First-principles data

compound	space group	functional	volume [Å³ per atom]	experimental value
bixbyite-type Pr2O3	-	r²SCAN	17.9	Pr2O3 (P321): volume = 15.40 Å³/atom (diffraction)
Y12O12(CN2)4TeSe	P2/m	r²SCAN	15.1	-
Ga2O3	Pnma, no. 62	r2SCAN+rVV10	10.4	Ga2O3 (C2/m): volume = 10.44 Å³/atom (273 K, diffraction)
GaAlO3	Pna21	r²SCAN	9.6	-
MgBeSi2N4	I-4	r²SCAN	9.4	-
Ta3NbMn4Co8Sb8	C2	r²SCAN	17.1	-
LiNiIrSi	F-43m, no. 216	r²SCAN	11.2	-
Nb17Se3S4	P4mm, no. 99	r2SCAN+rVV10	17.9	-
Bi2OTeS	P4/nmm, no. 129	r2SCAN+D4	24.6	-
Na2V3O8	P4bm, no. 100	r2SCAN+U	14.6	-
Ca2PbSnSi2O10	P21, no. 4	r²SCAN	13.4	-
Sc37Si30S7	Cmmm, no. 65	r²SCAN	18.1	-
Ru2AlGe	Fm-3m, no. 225	r²SCAN	13.3	-
In2SeS2	Cc, no. 9	r2SCAN+rVV10	26.4	-
Cs2TcO3F3	P63mc, no. 186	r2SCAN+rVV10	18.9	-
Y2MgNi2	P4/mbm, no. 127	GGA-PBEsol	19.5	-
SrMnO3	R-3m	r2SCAN+U	11.9	SrMnO3 (P63/mmc): volume = 11.64 Å³/atom (diffraction)
Sr2BeSb2	Pmmn	r2SCAN+rVV10	30.2	-
Ni4Ga2Ge5	R-3m, no. 166	r²SCAN	14.6	-
Y2O(O2)2	P1, no. 1	r2SCAN+rVV10	12.7	-
Ir9Zn5GaSi3	Amm2, no. 38	r²SCAN	13.3	-
Ca2(O2)(OH)2	R-3m, no. 166	r²SCAN	11.9	-
PdSn2	Fm-3m, no. 225	r²SCAN	22.7	PdSn2 (I41/acd): volume = 21.37 Å³/atom (diffraction)
Zr2Tl2N	P-3m1, no. 164	r²SCAN	19.3	-
Ba2Nb7O8S2	I4/mmm	r²SCAN	15.4	-
Hf4CN	R-3m, no. 166	r²SCAN	15.9	-
Ca8Cd7As6Se6	Pm	r2SCAN+rVV10	25.1	-
Ba2HgO3	Imm2, no. 44	r²SCAN	19.8	-
Ca3C3Se	P-6m2, no. 187	r²SCAN	19.0	-
MgInPSe	Pmn21, no. 31	r2SCAN+rVV10	25.9	-
Ba35GdGe15SiO4	Pm	r²SCAN	35.9	-
eta-MgZn2	-	r²SCAN	16.0	volume = 16.23 Å³/atom (diffraction)